Crystal, Symmetry, Case, experiment, Theory, Remark, Result
HfTi3C3N, R3m, "(0001) biaxial strain, ε = -1%", -, GFN1-xTB (tight binding), -, volume per atom 10.0 A^3/atom
nickel (Ni), -, -, "volume = 10.94 Å³/atom (293 K, diffraction)", RPBE, -, volume per atom 11.2 A^3/atom
PtNiGe3, P3m1, -, -, r2SCAN, doubtful: it includes the strain energy of another functional's geometry, ΔH_f -0.09 eV/atom
Ti4CN2, I4/mmm, -, -, PET-MAD-S 1.6 (machine-learned potential), -, compression modulus 203 GPa